Simulation summary

## BaGd2CuO5 in P4/mbm
DFT (PBE) results
volume: 14.1 Å³ per atom
expt.: BaGd2CuO5 (Pnma): volume = 14.16 Å³/atom (diffraction)

## NaGd2O2F3 in R3m
DFT (PBE) results
volume: 14.6 Å³ per atom

## quartz-type BPO4
DFT (PBE) results
volume: 10.0 Å³ per atom
expt.: volume = 9.48 Å³/atom (diffraction)

## FeTa2S6 in Cm
r2SCAN+rVV10 results
volume: 18.4 Å³ per atom

## CoMn3Te4 in I-42m
r2SCAN+rVV10 results
volume: 29.6 Å³ per atom

## Cs2La2CoS5 in Cmcm
r2SCAN+rVV10 results
volume: 30.8 Å³ per atom

## ThMnP in Pnma
r2SCAN meta-GGA results
volume: 19.9 Å³ per atom

## FeTaV2O8 in P2/m
r2SCAN+U results
volume: 10.6 Å³ per atom

## CsNa2P in P-6m2
LAK results
volume: 34.3 Å³ per atom

## Mn3IrC in Pm-3m
r2SCAN meta-GGA results
volume: 12.0 Å³ per atom

## Na2AgP in Cmcm
r2SCAN meta-GGA results
volume: 21.5 Å³ per atom

## HgPdS2 in Pnnm
r2SCAN+rVV10 results
volume: 21.4 Å³ per atom

## CrNbF6 in I4/mmm
PBE+U results
volume: 18.0 Å³ per atom
expt.: volume = 16.22 Å³/atom (293 K, diffraction)

## ScRh2Cu5Zn2 in P4/mmm
r2SCAN meta-GGA results
volume: 13.1 Å³ per atom

## RbRu2O5Cl in Cm
r2SCAN+rVV10 results
volume: 17.0 Å³ per atom

## Nd2ReO5 in I4/m
r2SCAN meta-GGA results
volume: 14.4 Å³ per atom

## Sr2GaTaO6 in I4/m
r2SCAN+rVV10 results
volume: 12.2 Å³ per atom
expt.: volume = 12.27 Å³/atom (298 K, diffraction)

## CaCrF5 in C2/c
DFT (PBE) results
volume: 14.6 Å³ per atom
expt.: volume = 14.11 Å³/atom (diffraction)

## Ti6ZnGa in Fm-3m
r2SCAN meta-GGA results
volume: 16.1 Å³ per atom

## SmCuS2 in P21/c
r2SCAN+rVV10 results
volume: 19.1 Å³ per atom
expt.: volume = 19.29 Å³/atom (diffraction)

## K2CuPd2O4 in Cm
r2SCAN meta-GGA results
volume: 13.5 Å³ per atom

## Zr3Pd3Bi4 in I-43d
DFT (PBE) results
volume: 22.6 Å³ per atom

## LaNiH4 in Cmcm
r2SCAN meta-GGA results
volume: 9.5 Å³ per atom

## KVCl6 in F-43m
r2SCAN+rVV10 results
volume: 27.0 Å³ per atom

## CsCo2FeO6 in I-42d
r2SCAN+U results
volume: 20.5 Å³ per atom

## Fe2NiRh4Sn in I4/mmm
r2SCAN meta-GGA results
volume: 13.9 Å³ per atom

## Fe2IrTcO8 in P2
r2SCAN meta-GGA results
volume: 10.4 Å³ per atom

## Y2Co15Ni2 in C2/m
r2SCAN meta-GGA results
volume: 12.6 Å³ per atom

## LiBa4Bi3O12 in Im-3m
r2SCAN meta-GGA results
volume: 15.4 Å³ per atom

## Mn2FeCl6 in P21212
r2SCAN+U results
volume: 22.2 Å³ per atom

## KI3 in R-3m
DFT (PBE) results
volume: 62.9 Å³ per atom

## CrF3 in Fddd
r2SCAN+rVV10 results
volume: 12.9 Å³ per atom